How well do first-principles methods describe A15 V3Pt?

### Band gap
| source | value | notes |
|---|---|---|
| measured | 0 eV | A15, a metal, no gap |
| HSE12 | 0.00 eV | calculated |
| AM05 | 0.00 eV | calculated |
| TM | 0.00 eV | calculated |
| mBEEF | 0.00 eV | calculated |
| LDA+SOC | 0.00 eV | calculated |
| revTPSS | 0.00 eV | calculated |
| PBEsol | 0.00 eV | calculated |
| r2SCAN+rVV10 | 0.00 eV | calculated |
| LDA | 0.00 eV | calculated |
| PBE | 0.00 eV | calculated |
| HSE06 | 0.00 eV | calculated |
| r2SCAN | 0.00 eV | calculated |
| MS-PBEl | 0.00 eV | calculated |
| optB86b-vdW | 0.00 eV | calculated |

### Volume
| source | value | notes |
|---|---|---|
| measured | 13.89 Å³/atom | diffraction |
| mBEEF | 13.41 Å³/atom | calculated |
| WC | 13.59 Å³/atom | calculated |
| r2SCAN | 13.72 Å³/atom | calculated |
| MACE-MPA-0 (machine-learned potential) | 13.88 Å³/atom | calculated |
| HSE06 | 13.52 Å³/atom | calculated |
| r2SCAN+SOC | 13.66 Å³/atom | calculated |
| LDA | 13.09 Å³/atom | calculated |
| MEAM (force field) | 14.01 Å³/atom | calculated |
| BLYP | 14.49 Å³/atom | calculated |
| HISS | 13.42 Å³/atom | calculated |
| rVV10 | 14.13 Å³/atom | calculated |
| PBE | 13.92 Å³/atom | calculated |
| PET-OMat-S (machine-learned potential) | 13.92 Å³/atom | calculated |
| PBEsol | 13.43 Å³/atom | calculated |

### Lattice constant a
| source | value | notes |
|---|---|---|
| measured | 4.814 Å | A15 |
| measured | 4.808 Å | cubic |
| measured | 4.817 Å | A15 |
| PBEsol | 4.754 Å | calculated |
| r2SCAN | 4.783 Å | calculated |
| PBE | 4.811 Å | calculated |